formula	symmetry	case	method	remark	ω$_{max}$(Γ) [1/cm]	experiment
rhombohedral AgPd$_3$Ca$_2$	R-3m	-	HSE06	without LO-TO splitting	232	-
MoPt2Al	P4/mmm	-	HSE06	without LO-TO splitting	338	-
hexagonal Cu$_2$Ba	P6/mmm	-	r2SCAN	without LO-TO splitting	150	-
Ta2CrIr	P4/mmm	-2.4% biaxial strain in the (001) plane	PET-OMAD-S (machine-learned potential)	without LO-TO splitting	265	-
Bi2Sb2SSeTe4	Cm	-2% uniaxial strain along [001]	rVV10	without LO-TO splitting	200	-
trigonal Al$_4$Ga$_2$N$_3$As$_3$	P3m1	-	r2SCAN	without LO-TO splitting	726	-
Mg2HgZn2Se5	R3m	+1% uniaxial strain along [11-20]	PET-OMat-S+D3(BJ) (machine-learned potential)	without LO-TO splitting	326	-
cubic PtGe$_2$ (platinum digermanide)	Fm-3m	cell parameters taken from PtSn$_2$	BEEF-vdW	without LO-TO splitting	66	-
orthorhombic V$_2$TiC	Cmcm	-	SevenNet-l3i5 (machine-learned potential)	doubtful: it relaxed to a cell whose proportions differ from the given one's by over 8%; without LO-TO splitting	618	-
tetragonal CoSn$_2$ (cobalt distannide)	I4/mcm	uniaxial [110] strain of +3%	HSE06	without LO-TO splitting	233	-
orthorhombic InAgPdCo	Pmmm	cell parameters taken from PtPdAgIn	PBEsol	without LO-TO splitting	182	-
monoclinic WP$_4$	C2/c	-	PET-MAD-S 1.6 (machine-learned potential)	without LO-TO splitting	509	-
hexagonal CuAuCa$_2$P$_2$	P-6m2	biaxially strained by -1% in the (10-10) plane	PBEsol	without LO-TO splitting	313	-
cubic InCu$_4$Ca	F-43m	uniaxial [001] strain of +1.5%	PBEsol	without LO-TO splitting	258	-
tetragonal AlAg$_8$	I4/mmm	(110)-plane biaxial strain: +3%, cell clamped out of plane	r2SCAN	without LO-TO splitting	169	-
cubic TaFePbSrO$_6$	F-43m	-	r2SCAN	not the ground state; without LO-TO splitting	846	-
SrCa2LiN	P4/mmm	-	PBEsol	without LO-TO splitting	277	-
2H-tungsten diselenide	P6$_3$/mmc	sheared by +3.6% between the [11-20] and [1-100] axes	LDA	without LO-TO splitting	310	unstrained WSe2 (P63/mmc): highest zone-centre phonon 310 cm⁻¹ (resonant Raman scattering)
orthorhombic CrNb$_5$	Cmmm	-	HSE06	without LO-TO splitting	258	-
hexagonal NiRu$_5$	P-6m2	P = 5 GPa	r2SCAN	without LO-TO splitting	279	-
trigonal Ga$_5$InP$_5$Sb	P3m1	(0001)-plane biaxial strain: +2.4%, cell clamped out of plane	r2SCAN	without LO-TO splitting	362	-
hexagonal Zn$_4$Cu$_2$GeSi	P-6m2	-	PBEsol	without LO-TO splitting	279	-
triclinic Bi$_2$Cs$_2$O$_5$	P1	uniaxial [100] strain of -2.25%	PBEsol	without LO-TO splitting	543	-
rhombohedral Al$_5$N$_2$P$_3$	R3m	-	PBEsol	without LO-TO splitting	697	-